With PBEsol, we obtain for gallium aluminum arsenide (Ga5AlAs6) [P3m1] a volume of 23 Å³/atom.

Calculations on copper lead zirconium sulfide (Cu2PbZrS4) [Pm] with PBEsol yield a volume of 19 Å³/atom.

With PBE, we obtain for WAg intermetallic [Cmmm] a volume of 17 Å³/atom.

With MACE-MPA-0 (machine-learned potential), we obtain for ZrTaSi2 [Pm] a volume of 16 Å³/atom.

Calculations on cesium titanium fluoride (Cs2TiF6) [P-3m1] with PET-OMat-S (machine-learned potential) yield a volume of 20 Å³/atom. Experiment gives it a volume of 18.59 Å³/atom (295 K, diffraction).

Calculations on BaPbHf2O6 [P4/mmm] (-0.8% biaxial strain in the (001) plane) with PBEsol yield a volume of 14 Å³/atom.

Calculations on orthorhombic perovskite SrHfO3 [Pnma] (+2.4% (001) biaxial strain) with PBEsol yield a volume of 14 Å³/atom.

Calculations on Pb3CdSeTe3 [Pmmm] (under uniaxial strain of -3.6% in the [010] direction) with PBEsol yield a volume of 30 Å³/atom.

Calculations on rock-salt PbSe [Fm-3m] with PET-MAD-S 1.6 (machine-learned potential) yield a volume of 30 Å³/atom. In experiments on it, the volume is 28.45 Å³/atom (120 K, diffraction).

Calculations on gallium aluminum oxide (Ga3AlO6) [Cm] with PBEsol yield a volume of 10 Å³/atom.

With PBE, we obtain for Bi2Te [P-3m1] (-0.75% biaxial strain in the (0001) plane) a volume of 35 Å³/atom.

Calculations on GeSi7 [P-43m] (under uniaxial strain of +1% in the [111] direction) with MACE-MPA-0 (machine-learned potential) yield a volume of 21 Å³/atom.

With LDA, we obtain for tungsten molybdenum nitride (WMoN2) [P6_3/mmc] (under uniaxial strain of +3% in the [1-100] direction) a volume of 10 Å³/atom.

Calculations on In7GaTe4Se4 [Pm] (under uniaxial strain of -2% in the [100] direction) with r2SCAN+D3(BJ) yield a volume of 32 Å³/atom.

With Stillinger-Weber (force field), we obtain for cadmium zinc sulfide (Cd5Zn3S8) [Cm] a volume of 23 Å³/atom.

Calculations on LaSbIn2O6 [P-3m1] (under 3 GPa) with PET-OMAD-S (machine-learned potential) yield a volume of 15 Å³/atom.

Calculations on Cu2OSe [P-4m2] (+0.8% biaxial strain in the (001) plane) with PET-OMat-S (machine-learned potential) yield a volume of 16 Å³/atom.

Calculations on hafnium zirconium nitride (HfZrN2) [P-3m1] with MACE-MPA-0 (machine-learned potential) yield a volume of 12 Å³/atom.

With GFN1-xTB (tight binding), we obtain for TaSi3C2Ge2 [P3m1] a volume of 16 Å³/atom.

With PBEsol, we obtain for GeSi2 [Imma] (under 6 GPa) a volume of 20 Å³/atom.

Calculations on full-Heusler VMn2Si with PET-OMat-S (machine-learned potential) yield a volume of 11 Å³/atom.

With PBEsol, we obtain for lead titanium oxide (PbTiO3) [R3m] a volume of 12 Å³/atom. When PbTiO3 (P4mm) is measured, the volume is 12.66 Å³/atom (90 K, diffraction).

Calculations on NbTi3Si2Ge2 [Pmmm] (under uniaxial strain of -1% in the [001] direction) with PBEsol yield a volume of 15 Å³/atom.

Calculations on MnP-type PtSi (-3.6% (001) biaxial strain) with r2SCAN yield a volume of 15 Å³/atom. In experiments on unstrained PtSi (Pnma), the volume is 14.95 Å³/atom (diffraction).